At the PBEsol level, Sn substituting for Al (4-fold site) in a sheet of CuAl2S4 (1 in 8) (remark: doubtful) shows a WF of 6.64 eV.
According to PBEsol, the (100) surface plane of lanthanum cobalt boride LaCo2B2 (I4/mmm) (7.1 Å thick film) has a WF of 3.90 eV.
According to PBEsol, the Hf1 O1 Si1 (100) surface (P4/nmm) (8.2 Å thick film) has a WF of 4.33 eV.
At the PBEsol level, the (110) surface plane of magnesium tantalum nitride MgTaN2 (P4/mmm) (10.9 Å thick film) (remark: doubtful) shows a WF of 2.79 eV.
According to PBEsol, the (010) surface plane of zirconium ruthenium silicide ZrRuSi2 (Pmc2_1) (14.1 Å thick film) has a WF of 3.04 eV.
According to LDA, a 2D form of Cr1 P1 Se4 (C2/m) (2-layer-thick film) has a WF of 5.40 eV.
According to WC, the (111) surface plane of Ni-Cu compound NiCu2 (Fm-3m) (12.7 Å thick film) has a WF of 5.10 eV.
According to PW91, the (010) surface plane of iridium platinum silicide IrPtSi2 (P2_1/m) (7.2 Å thick film) has a WF of 4.88 eV.
According to PBE, the face-centered cubic Pd (111) surface (17.9 Å thick film) has a WF of 5.25 eV. In experiments on the (111) surface of Pd (Fm-3m), the work function is 5.68 eV (single crystal, (111) face, photoelectron threshold yield in ultrahigh vacuum).
At the vdW-DF-C09 level, the (11-20) surface plane of Mg-Al compound MgAl2 (P-3m1) (4.4 Å thick film) shows a WF of 3.59 eV.
At the PBEsol level, the (100) surface plane of Li-Mg compound Li4Mg (C2/m) (6.8 Å thick film) shows a WF of 3.07 eV.
According to PBEsol, the (001) surface plane of Ti-Mo compound TiMo (P2_1/m) (5.1 Å thick film) has a WF of 3.49 eV.
According to PBEsol, the (001) surface of NbS2 (I41/amd) (9.5 Å film) has a WF of 5.09 eV.
According to RPBE, the (110) surface of PdNiAu2 (P4/mmm) (8.3 Å film) has a WF of 4.77 eV.
At the PBE level, the (11-20) surface plane of Ni-Fe compound NiFe (P-6m2) (8.6 Å thick film) shows a WF of 3.93 eV.
According to PBE+D3(BJ), a 2D form of copper selenide CuSe (Pmmn) (layer count 1) has a WF of 4.87 eV.